First-principles data

MgGa(CN2)2(OH) in No. 1 by r2SCANh => calculated band-gap energy 4.08 eV
Li6C3Cl2 in No. 14 by DFT (r2SCAN) => Debye velocity vD 4.02 km s⁻¹, maximum speed of sound in any direction 7.12 km s⁻¹, slowest speed of sound in any crystal direction 3.07 km s⁻¹, longitudinal acoustic impedance of the polycrystalline aggregate 11.3 MRayl, Cahill minimum thermal conductivity κ_min at 300 K 1.16 W/m-K
Ag2S in Pn-3m by r2SCAN+rVV10 => formation energy 0.00 eV per atom [experimental value: Ag2S (P21/c): formation enthalpy = -32 kJ/mol (298 K, thermochemical tables)]
Na5As3 (sodium arsenide) in No. 123 by DFT (r2SCAN) => total magnetic moment per atom 0.00 μB per atom
V-Mo-Re compound V2MoRe in No. 225, spin-orbit: if heavy by the Boltzmann equation for a metal (on r2SCAN's electron-phonon coupling, with PBEsol's spin-orbit correction) => phonon contribution to the electrical resistivity at 300 K 5.64 μΩ cm, electrical resistivity due to phonon scattering at 300 K in the direction of highest conductivity (r²SCAN plus any spin-orbit coupling correction) 5.64 μΩ cm, maximum-to-minimum directional resistivity ratio from r2SCAN with any spin-orbit coupling correction 1.00, r2SCAN electron mean free path at 300 K, including any spin-orbit correction 16.3 nm, r2SCAN Drude scattering time τ of electrons at 300 K, including any SOC correction 19.0 fs, electrical resistivity of a square nanowire 8 nm wide at 300 K (r2SCAN, with any SOC correction) 17.3 μΩ cm
Ca-La-In compound Ca3La3In2 in No. 166, (01-12) slab by DFT (r2SCAN) => surface energy per unit area 0.70 J m-2
manganese dioxide (MnO2) in No. 205 by r2SCAN+U => formation energy -1.67 eV per atom [experimental value: MnO2 (phase not stated): formation enthalpy = -520 kJ/mol, or -1.796 eV/atom (298 K)]
Hf3Sc4Ge2N10 in No. 164, (0001) slab by DFT (r2SCAN) => surface energy per unit area 0.10 J m-2
HfNb3C4 (hafnium niobium carbide) in No. 164 by DFT (r2SCAN) => transport spin polarization (negative if minority spins dominate) 0.00 %, ħω_p (minimum over directions) 3.47 eV, largest principal plasma frequency 3.69 eV, ρλ product 14.6 10⁻¹⁶ Ω m², (ρλ)_min (best transport axis) 13.1 10⁻¹⁶ Ω m², ρλ along the worst axis 15.5 10⁻¹⁶ Ω m²
Sr4Re6O19 (strontium rhenium oxide) in No. 164, (10-10) slab by DFT (r2SCAN) => work function Φ 3.78 eV
CrMo3Li4Si4B4P16 in No. 160 by hybrid DFT (HSE06) => density ρ 3.47 g/cm³, energy relative to competing phases 147 meV atom⁻¹
Zr5SnTe2 (zirconium tin telluride) in No. 140, (211) slab by r2SCAN+rVV10 => surface energy per unit area 1.38 J m-2
Ga2AgSi2AsP4 in No. 4 by DFT (r2SCAN) => total magnetic moment per atom 0.00 μB per atom
LiMgGa in Pnma by DFT (r2SCAN) => intermediate principal plasma energy normalized to the largest 0.90, planar-surface αs 34 %, light transmittance τv of a layer of thickness 10 nm under daylight illumination 11 %, plasmonic quality factor −ε1/ε2 at 300 nm 1.83, R at 300 nm 76 %, polarization-dependent reflectance difference (300 nm) 6 points
Hf16N15 (hafnium nitride) in No. 229 by DFT (r2SCAN) => formation energy -1.84 eV per atom
ZnCa2Sb2O8 in No. 12 by r2SCAN+rVV10 => volume 13.2 A^3/atom